Crystal; Symmetry; Case; observed; Method; Remark; Result
In₄ScSbAs₅N; P3m1; at the lattice parameters of In₄ScAlAs₅N; -; DFT-LDA; -; calculated E_gap 0.0 eV
BeCoCrO₄; Pnma; -; -; PBE+U; -; net magnetic moment μ 0.4 μB per atom
fct CoPt; -; -; volume = 13.34 Å³/atom (diffraction); GGA-PBEsol; -; volume 13 Å³/atom
zinc-blende lead(II) selenide; -; -; -; GGA-PBEsol; doubtful: it includes the strain energy of another functional's geometry; E − E(Pm-3m) 54.59 meV/atom
Sc₃NiB₄; Immm; -; -; GGA-PBE; -; "cell parameter a 3.587 Å; length of lattice vector b 4.720 Å; unit-cell parameter c 12.30 Å"
beta-Zr₂N₂S; -; -3% uniaxial deformation along [1-100]; -; DFT-LDA; without LO-TO splitting; maximum zone-center phonon frequency (no LO-TO splitting) 638 cm-1
TiTaSiGe; Pmmm; -1% uniaxial deformation along [100]; -; GGA-PBE; -; volume 16 Å³/atom
wurtzite zinc(II) selenide; P6₃mc; -; band gap = 2.83 eV (wurtzite); r2SCAN meta-GGA; -; calculated E_gap 1.9 eV
InGa₂Al₃N₆; Cm; +3% [100] uniaxial strain, lateral dimensions fixed; -; GGA-PBEsol; -; "mean distance to the closest neighbouring atom 1.937 Å; d_min(Ga–first shell) 1.969 Å; longest Ga–neighbour distance in the first coordination sphere 2.002 Å"
Pd₂Ni₃; Immm; non-spin-polarized; -; GGA-PBE; -; energy with respect to the ferromagnetically initialized state 40.58 meV per Ni atom
MnFeCo3Ni3; P-4m2; +3.6% biaxial strain in the (001) plane; -; PET-OMat-S (machine-learned potential); -; volume 11 Å³/atom
double perovskite barium yttrium ruthenate; -; -; -; revPBE; -; net magnetic moment μ 0.3 μB per atom
KScTi₂O₆; P4/mmm; -; -; GGA-PBE; -; lowest Γ-point phonon frequency excluding acoustic modes (imaginary reported as negative) -264.4 cm-1
RbLaAsCl; R3m; -1% biaxial strain in the (0001) plane; -; GGA-PBEsol; -; "cell parameter a 4.387 Å; unit-cell parameter c 23.33 Å; ρ_calc 4.288 g/cm3; mean distance to the closest neighbouring atom 3.076 Å; d_min(As–first shell) 2.880 Å; longest As–neighbour distance in the first coordination sphere 2.880 Å"
ScBi₂FeO₆; R3; biaxially strained by +2.25% in the (0001) plane; -; GGA-PBEsol; "not the ground state; without LO-TO splitting"; maximum zone-center phonon frequency (no LO-TO splitting) 606 cm-1
NaBiS2; I41/amd; +3% biaxial strain in the (001) plane, other dimensions held; -; rVV10; -; electron effective mass 0.16 m0
NaMgAs; P4/nmm; biaxially strained by -0.75% in the (001) plane; unstrained NaMgAs (P4/nmm): volume = 23.26 Å³/atom (diffraction); PET-OMAD-S (machine-learned potential); -; volume 23 Å³/atom
Au₂Ag₃Pd₃; P4mm; -; -; GGA-PBEsol; -; volume 16 Å³/atom
InGaN₂; P-6m2; -; -; r2SCAN meta-GGA; -; "ρ_calc 6.698 g/cm3; mean distance to the closest neighbouring atom 2.062 Å; cell parameter a 3.572 Å; unit-cell parameter c 4.770 Å; mean distance between the gallium site and the 5 closest atoms 2.191 Å"
Mg₄AlNbO₈; I-4; under +3.38% shear between [001] and [100]; -; r2SCAN meta-GGA; -; calculated E_gap 4.1 eV
ZrTi₃Si₂Ge₂; Pm; -; -; MACE-MPA-0 (machine-learned potential); -; heat of formation -0.7 eV atom⁻¹
zirconium monophosphide; Fm-3m; at 5 GPa; ZrP (Fm-3m) at ambient pressure: volume = 18.30 Å³/atom (diffraction); PET-OMAD-S (machine-learned potential); -; volume 17 Å³/atom
Mg2Si; Fm-3m; -; formation enthalpy = -67 kJ/mol; revPBE+D3(BJ); -; heat of formation -0.2 eV atom⁻¹
Ni4SiGe3; Cm; -; -; GGA-PBE; -; heat of formation -0.3 eV atom⁻¹